## NaCaPO4 [Pnma]
HSE06 results
theoretical energy gap: 6.69 eV

## cadmium beryllium sulfide (CdBe2S3) [Cmc21]
HSE06 results
theoretical energy gap: 4.21 eV

## sodium mercury fluoride (Na2HgF4) [Fd-3m]
DD-r2SCANH with spin-orbit coupling results
theoretical energy gap: 7.39 eV

## gadolinium titanium oxide (Gd8Ti7O24) [P-1]
r2SCAN results
theoretical energy gap: 0.00 eV

## AsIn7P6 [R3]
HSE06 with spin-orbit coupling results
theoretical energy gap: 1.22 eV

## lithium titanium chloride (Li2TiCl6) [R-3]
r2SCAN+rVV10 results
theoretical energy gap: 2.41 eV

## Mg3ZrS4 [P63/mmc]
r2SCAN results
theoretical energy gap: 0.79 eV

## titanium tantalum tungsten oxide (Ti3Ta2WO14) [P21/m]
HSE06 results
theoretical energy gap: 2.51 eV

## Tl2MgO4 [Fd-3m]
HSE06 results
theoretical energy gap: 1.70 eV

## yttrium copper protactinium oxide (Y2CuPaO6) [R-3m]
HSE06 results
theoretical energy gap: 3.37 eV

## tantalum oxide (Ta2O5) [C2/m]
HSE06 results
theoretical energy gap: 3.76 eV
lab value: Ta2O5 (phase not stated): band gap 4.1 eV (approximate value)

## Ge3O24Se8Sn [P21/c]
r2SCAN+rVV10 results
theoretical energy gap: 3.99 eV

## GeS2 [P42/nmc]
HSE06 results
theoretical energy gap: 2.27 eV
lab value: GeS2 (phase not stated): band gap 3.4 eV

## CsCd4As3 [P4/mmm]
G0W0 with spin-orbit coupling results
theoretical energy gap: 0.84 eV

## BeN2Si [Pmc21]
HSE06 results
theoretical energy gap: 6.41 eV

## zinc vanadium oxide (Zn3V2O8) [P4332]
r2SCAN+U results
theoretical energy gap: 3.06 eV
lab value: Zn3V2O8 (Cmce): band gap 2.96 eV (powder, UV-vis absorption edge with integrating sphere)

## Mg12Mn4Pd8Rh9Sr2 [R3m]
r2SCAN+rVV10 results
theoretical energy gap: 0.00 eV

## barium strontium copper oxide (Ba23Sr6CuO30) [P1]
PBE0 results
theoretical energy gap: 3.35 eV

## calcium chromium nitride (Ca3CrN3) [Cmcm]
HSE06 results
theoretical energy gap: 1.64 eV

## Ni-Zn-Ga-Al compound Ni3ZnGaAl [P4mm]
r2SCAN results
theoretical energy gap: 0.00 eV

## Sr4W3O13 [P-1]
HSE06 results
theoretical energy gap: 4.14 eV

## LiNbO6Te [R3]
HSE06 results
theoretical energy gap: 3.83 eV

## magnesium platinum silicide (MgPtSi) [Pnma]
r2SCAN results
theoretical energy gap: 0.00 eV
lab value: MgPtSi (phase not stated): band gap 0 eV (a metal, no gap)

## Li2MgSeSiTe3 [Pc], start: r²SCAN
GW (G0W0 from r2SCAN) results
theoretical energy gap: 3.48 eV

## hafnium tantalum nitride (HfTaN3) [R3c]
r2SCAN results
theoretical energy gap: 2.10 eV

## calcium bismuth oxide (CaBi2O6) [P-31m], start: r²SCAN
GW (G0W0 from r2SCAN) results
theoretical energy gap: 2.92 eV

## calcium magnesium selenide (CaMg3Se4) [P4/mmm]
HSE06 results
theoretical energy gap: 2.40 eV

## barium titanium nitride (BaTiN2) [Pbca]
HSE06 results
theoretical energy gap: 2.58 eV

## B24LiN24 [P-31m]
HSE06 results
theoretical energy gap: 1.13 eV

## LiO3Sb [R3c]
HSE06 results
theoretical energy gap: 3.78 eV

## Hf3TaNi4InSn3 [P-4m2]
HSE06 results
theoretical energy gap: 0.43 eV

## lutetium iridium oxide (Lu2IrO6) [P42/mnm]
HSE06 results
theoretical energy gap: 1.66 eV